Calculated properties

1. MgFeCr4O8 in Imm2, orthorhombic: PBE+U E_f -2.40 eV per atom
2. ordered NbW0.5Mo0.5 in Pmm2, orthorhombic, P = 12 GPa: WC V/N 15.8 Å³ per atom
3. CuAu-ordered Ga2PAs in P-4m2, +0.5% uniaxial strain along [001]: PBEsol (remark: doubtful) ⟨ε_∞⟩ 12.28
4. KHgCl3 in Pm-3m, at 1 GPa: LDA electronic density of states near the Fermi level (within about 0.2 eV) 0.082 states/eV per atom
5. KNaVF6 in F-43m, cubic: HSE06 largest local spin magnetic moment μ_spin 1.008 μB
6. BaMgTe2O7 in Ama2, orthorhombic, -1.5% uniaxial strain parallel to [100]: LAK harmonic average of the effective mass of holes over crystal directions 1.667 m₀
7. MgCd2Zn3O6 in C222, orthorhombic: PBEsol+D3 calculated minimum vertical band gap 0.568 eV
8. Sr3NCl3 in Pm-3m, cubic: r2SCAN calculated minimum vertical band gap 1.503 eV
9. AgInAsCl in I212121, +2% biaxial strain in the (001) plane: PBE E_strain 3.061 meV atom⁻¹, average in-plane normal stress (+ tensile, − compressive) 0.876 GPa
10. MgZn6O7 in R3m, rhombohedral, +2% (0001) biaxial strain: rigid-ion Morse (force field) E_strain 7.139 meV atom⁻¹, average in-plane normal stress (+ tensile, − compressive) 4.791 GPa
11. ordered Mg0.5Zn0.5O in P3m1, trigonal: PBE E_f -2.02 eV per atom
12. Ga4PN3 in P-43m: GFN1-xTB (tight binding) (remark: without LO-TO splitting) maximum zone-center phonon frequency (no LO-TO splitting) 409 1/cm
13. Li2ZnNb2O7 in I4/mmm: MACE-MPA-0 (machine-learned potential) lowest zone-centre optic mode frequency (negative when imaginary) -165.6 1/cm
14. ZrWTe8 in P422, tetragonal: PBE electronic density of states near the Fermi level (within about 0.2 eV) 0.305 states/eV per atom
15. ordered Ga0.2Al0.8P in Imm2, orthorhombic, in the GaAl4As5 lattice: PBE0@PBE calculated energy gap 3.04 eV
16. triiron tetraselenide (Fe3Se4) in C2/m, monoclinic: PBEsol calculated density 7.516 g/cc, average nearest-neighbour interatomic distance 2.346 Å, unit-cell edge length a 11.80 Å, b-axis lattice constant 3.431 Å, c lattice constant 5.923 Å, angle β between the conventional lattice vectors a and c 117.0 deg; vs experimental value: density 6.52 g/cm³ (monoclinic, pseudo NiAs type, powder, 293 K, X-ray density from cell, neutron diffraction), b = 3.532 Å (powder, diffraction, on the paper's own axes)
17. CSi3O8 in C2/m, monoclinic: vdW-DF-C09 V/N 7.7 Å³ per atom
18. ordered MoS1.25Se0.75 in P3m1, trigonal: PBE+D3(BJ) harmonic average of the effective mass of holes over crystal directions 0.936 m₀
19. Li2Ba2Cd3Sn3 in Cm, -1.5% biaxial strain in the (100) plane: PBEsol electronic density of states near the Fermi level (within about 0.2 eV) 0.482 states/eV per atom
20. ordered Zr0.75Hf0.25O2 in P-43m, cubic: PBEsol+U V/N 10.9 Å³ per atom
21. ordered WSi0.5Ge1.5 in Amm2, orthorhombic: PBE electronic density of states near the Fermi level (within about 0.2 eV) 0.241 states/eV per atom
22. ilmenite-type zinc metatitanate in R-3, rhombohedral: PBEsol calculated density 5.218 g/cc, average nearest-neighbour interatomic distance 1.902 Å, unit-cell edge length a 5.068 Å, c lattice constant 13.84 Å, shortest interatomic distance involving Zn 2.018 Å; vs experimental value: density 5.16 g/cm³, a = 5.079, c = 13.927 Å (ilmenite)
23. HfPtSi in Pnma, orthorhombic, +3% [001] uniaxial strain, lateral dimensions fixed: PET-OMat-S+D3(BJ) (machine-learned potential) E_strain 15.24 meV atom⁻¹, uniaxial tensile stress (negative in compression) 9.891 GPa
24. cubic perovskite sodium metaniobate: LDA V/N 12.3 Å³ per atom; vs experimental value: volume 12.24 Å³/atom (diffraction)